DFT (r2SCAN) gives CrCuTe4 (P2/m) (remark: without LO-TO splitting) a highest optical phonon frequency at Γ of 238 cm-1.
PET-MAD-S 1.6 (machine-learned potential) gives Rb2PdF5 (P4/mmm) (remark: without LO-TO splitting) a highest optical phonon frequency at Γ of 530 cm-1.
SG4 gives In4AsBi3 (P-43m) (remark: without LO-TO splitting) a highest optical phonon frequency at Γ of 183 cm-1.
DFT (r2SCAN) predicts that ZnS (zinc(II) sulfide) (P3m1) ((10-10) biaxial strain, ε∥ = -1.5%, ε⊥ = 0) (remark: without LO-TO splitting) has a highest optical phonon frequency at Γ of 355 cm-1. As measured, unstrained ZnS (F-43m) has a highest zone-centre phonon of 276.9 cm⁻¹ (inelastic neutron scattering at room temperature).
PET-OMat-S (machine-learned potential) gives La4IrZn3 (P4/mmm) (remark: without LO-TO splitting) a highest optical phonon frequency at Γ of 145 cm-1.
DFT (PBEsol) gives CsNaMg2Sb2 (P-3m1) (remark: without LO-TO splitting) a highest optical phonon frequency at Γ of 253 cm-1.
optB88-vdW gives Sr2PtAl (R3m) (+2% uniaxial strain along [11-20]) (remark: without LO-TO splitting) a highest optical phonon frequency at Γ of 291 cm-1.
MACE-MPA-0 (machine-learned potential) gives GaBiO4 (Cmmm) (sheared by +6.75% between the [100] and [001] axes) (remark: without LO-TO splitting) a highest optical phonon frequency at Γ of 607 cm-1.
DFT (PBEsol) gives CdHgZn2S4 (R3m) (-4.5% uniaxial strain along [11-20], other dimensions held) (remark: without LO-TO splitting) a highest optical phonon frequency at Γ of 352 cm-1.
DFT (PBEsol) predicts that HgInPSe (R3m) (remark: without LO-TO splitting) has a highest optical phonon frequency at Γ of 301 cm-1.
PET-OMat-S (machine-learned potential) predicts that Zr3PtRh2Zn3 (P-62m) (remark: without LO-TO splitting) has a highest optical phonon frequency at Γ of 215 cm-1.
PET-OMAD-S+D3(BJ) (machine-learned potential) predicts that Sc2GaAl2N5 (I-4m2) (remark: without LO-TO splitting) has a highest optical phonon frequency at Γ of 759 cm-1.
HISS gives MoIr (P4/mmm) (remark: without LO-TO splitting) a highest optical phonon frequency at Γ of 177 cm-1.
DFT (r2SCAN) gives MgSiN2 (magnesium silicon nitride) (R3m) (remark: without LO-TO splitting) a highest optical phonon frequency at Γ of 1066 cm-1. As measured, MgSiN2 (wurtzite-derived orthorhombic, Pna21) has a highest zone-centre phonon of 1026 cm⁻¹ (powder, Raman).
r2SCAN+D3(BJ) predicts that Pt4S3Se5 (P3m1) (biaxially strained by +1% in the (0001) plane) (remark: without LO-TO splitting) has a highest optical phonon frequency at Γ of 316 cm-1.
DFT (PBEsol) gives Ti5Cu (Cmmm) (remark: without LO-TO splitting) a highest optical phonon frequency at Γ of 266 cm-1.
DFT (PBEsol) gives InBN2 (P-4m2) (at 4.5 gigapascals) (remark: without LO-TO splitting) a highest optical phonon frequency at Γ of 897 cm-1.
DFT (PBEsol) predicts that Mg3CdSe4 (Cmmm) (remark: without LO-TO splitting) has a highest optical phonon frequency at Γ of 299 cm-1.
GAM predicts that TaNbAs4 (Cm) (uniaxial strain ε = -1.5% along [001]) (remark: without LO-TO splitting) has a highest optical phonon frequency at Γ of 283 cm-1.
Stillinger-Weber (force field) gives CdZn4S3Te2 (R3m) ((11-20) biaxial strain, ε∥ = +1.5%, ε⊥ = 0) (remark: without LO-TO splitting) a highest optical phonon frequency at Γ of 420 cm-1.
DFT (PBEsol) predicts that Au2SiSe3 (Cc) (remark: without LO-TO splitting) has a highest optical phonon frequency at Γ of 432 cm-1.
DFT (PBEsol) predicts that RbCaSbI6 (P312) (biaxially strained by +0.75% in the (0001) plane) (remark: without LO-TO splitting) has a highest optical phonon frequency at Γ of 187 cm-1.
DFT (r2SCAN) predicts that KInS (P21/m) (+3% biaxial strain in the (001) plane) (remark: without LO-TO splitting) has a highest optical phonon frequency at Γ of 221 cm-1.
PET-OMAD-S (machine-learned potential) predicts that ZrPtSn (F-43m) (uniaxial strain ε = -3% along [001]) (remark: without LO-TO splitting) has a highest optical phonon frequency at Γ of 206 cm-1.